DFT results

Co5As [Cmmm] was studied in DFT-r2SCAN (remark: doubtful), where its volume equals 11 Å³ per atom.

LuSbI6 [C2] was studied in PBEsol+D3(BJ), where its volume equals 36 Å³ per atom.

Sr4ZnIn [P4/mmm] was studied in DFT-r2SCAN, where its volume equals 39 Å³ per atom.

CuAg3 [Pm-3m] was studied in rev-vdW-DF2, where its volume equals 16 Å³ per atom.

Within DFT-r2SCAN, YRbTe2 [P-3m1] is found to have a volume of 38 Å³ per atom.

Cd4SSe3 [R3m] (+2% biaxial strain in the (0001) plane) was studied in DFT-HSE06, where its volume equals 29 Å³ per atom.

CuAu [Pm-3m] was studied in DFT-r2SCAN, where its volume equals 15 Å³ per atom. In the lab, CuAu (P4/mmm) shows a volume of 14.39 Å³/atom (diffraction).

Within vdW-DF2, AuScO2 [R-3m] is found to have a volume of 15 Å³ per atom.